Calculated properties

With LDA, we obtain for the Bi2Ca (110) surface [Cmcm, no. 63] (9.1 Å film) a computed VBM–CBM gap of 0.00 eV. As measured, bulk Bi2Ca (Cmcm) has a band gap of 0 eV (a metal, no gap). With PBE+D3, we obtain for the MgO2Pb (100) surface [P4/nmm, no. 129] (4.8 Å film) a computed VBM–CBM gap of 0.00 eV. Calculations on the Ge3Si (100) surface [C2/m, no. 12] (19.5 Å film, hydrogen-capped) with HSE06@PBE yield a computed VBM–CBM gap of 1.25 eV. With GGA-PBE, we obtain for Cs2NO8I [I-4m2] a computed VBM–CBM gap of 0.00 eV. Calculations on caesium tetrachlorozincate [P21/m, no. 11] with HSE06@PBE yield a computed VBM–CBM gap of 6.07 eV. With HSE06@PBE, we obtain for a thin film exposing the (110) face of gallium monoarsenide (about 8 Å thick, with Sb for the outermost As) a computed VBM–CBM gap of 1.09 eV. Calculations on a freestanding sheet of HfPtS2Se2 [Pm, no. 6] (2 layers) with PBE0@PBE yield a computed VBM–CBM gap of 1.64 eV. Calculations on InGaSe2 [R3m] with PBE0@PBE yield a computed VBM–CBM gap of 1.52 eV.